Calculated properties

Mo2S3 (P21/m) | AM05 | a-axis length: 6.066 Å | lattice constant b: 3.151 Å | length of lattice vector c: 8.535 Å | lattice parameter β: 102.76 degrees
antimony(III) fluoride (Ama2) | optB88-vdW | a-axis length: 7.209 Å | lattice constant b: 7.363 Å | length of lattice vector c: 4.817 Å [lab value: a = 7.26, b = 7.46, c = 4.95 Å (diffraction, on the paper's own axes)]
Ta2K3AsSe11 (Cc) | revPBE+D3 | a-axis length: 14.731 Å | lattice constant b: 12.609 Å | length of lattice vector c: 9.775 Å | lattice parameter β: 100.30 degrees
CrB-type PtHf | HSE06 | a-axis length: 3.310 Å | lattice constant b: 10.328 Å | length of lattice vector c: 4.315 Å
rhombohedral cesium germanium trichloride | BEEF-vdW | a-axis length: 7.850 Å | length of lattice vector c: 9.970 Å
matlockite-type lead bromofluoride | rVV10 | a-axis length: 4.232 Å | length of lattice vector c: 7.658 Å [lab value: a = 4.19, c = 7.61 Å (E0_1 type)]
Au3Hf (Pmmn) | PBE | a-axis length: 4.862 Å | lattice constant b: 6.102 Å | length of lattice vector c: 4.947 Å
AgVO8I2 (Pccn) | PBEsol | a-axis length: 10.483 Å | lattice constant b: 17.894 Å | length of lattice vector c: 13.927 Å
antimony selenoiodide (Pnma) | vdW-DF2 | a-axis length: 9.305 Å | lattice constant b: 4.347 Å | length of lattice vector c: 11.139 Å [lab value: a = 8.698, b = 4.127, c = 10.412 Å (diffraction, on the paper's own axes)]
Fe14Y2B (P4_2/mnm) | r2SCAN+D4 | a-axis length: 8.709 Å | length of lattice vector c: 11.954 Å [lab value: a = 8.77, c = 12.04 Å (tetragonal R2Fe14B)]
rock-salt KCl (Fm-3m) | r2SCAN+D3 | a-axis length: 6.238 Å [lab value: a = 6.28 Å (298 K, x-ray diffraction)]
Zn2MoO7Se (P2_1) | HSE06+D3 (remark: D3 may have made this false) | a-axis length: 5.122 Å | lattice constant b: 8.246 Å | length of lattice vector c: 7.186 Å | lattice parameter β: 99.02 degrees